Computed values

| formula | space group | case | theory | remark | result | measured |
|---|---|---|---|---|---|---|
| brookite (titanium(IV) oxide) | - | start: r²SCAN | G0W0@r2SCAN | - | smallest direct energy gap from single-shot GW with r²SCAN orbitals and eigenvalues 3.95 eV; lowest direct bandgap relative to the fundamental bandgap (one-shot GW from r2SCAN) 0.00 eV | band gap 3.0 eV (brookite) |
| Nb4CoSi | P4/mcc | (110) surface | r²SCAN | - | N2 adsorption energy ΔE_ads in the molecular state from r2SCAN -3.06 eV | - |
| Gd3Co4Ge4 | I-43m | - | r²SCAN | - | theoretical bandgap energy 0.00 eV | - |
| CuHg2GaTe4 | Pmn21 | - | the study of doping limits (r2SCAN+rVV10, against HSE06's band edges) | - | EC − EF at the n-type doping limit 0.18 eV; p-type pinning level E_pin − E_VBM -0.09 eV | - |
| tetragonal Ti15PbO32 | #115 | - | r2SCANh | - | formation enthalpy -3.20 eV atom⁻¹ | - |
| tetragonal AlZn2CuSe4 | #121 | N_i | r2SCAN, against HSE06's band edges | - | defect donor level below the conduction band edge 1.82 eV; EA − EV 1.26 eV; ionization energy of the deepest defect level, measured from the nearer band edge 0.98 eV | - |
| monoclinic GaFeLa2O6 | #14 | neutral V_O | r²SCAN | - | vacancy-induced change in total magnetic moment 0.00 Bohr magnetons | - |
| HfNiBi | F-43m | - | r2SCAN+rVV10 | - | shear modulus 42 GPa; modulus of elasticity in tension 113 GPa | - |
| rhombohedral Ir3Mg2Si | #166 | (01-15) face | r²SCAN | - | surface energy 1.82 J/m2 | - |
| orthorhombic trichromium dicarbide | #63 | - | r²SCAN | - | shear modulus 151 GPa; modulus of elasticity in tension 373 GPa | Cr3C2 (Pnma): shear modulus 182 GPa (polycrystal, ultrasonic interferometry); Cr3C2 (orthorhombic, Pnma): Young's modulus 373 GPa (ceramic) |
| cubic GaMg3N | #221 | (100) face | r²SCAN | on the Mg2N side of (100), nearest to Mg and N | r2SCAN activation energy for H2 dissociation from the gas phase 0.669 eV; r2SCAN dissociative adsorption energy of H2 (adjacent fragments) -0.66 eV; H2 dissociation TS energy (r2SCAN) 0.67 eV | - |
| monoclinic BeSiAsP | #9 | Cu_Si | the study of a defect (r2SCAN, against HSE06's band edges, with one trapped carrier's self-interaction removed) | - | mid-gap defect formation energy in the most favourable chemical-potential limit 1.95 eV | - |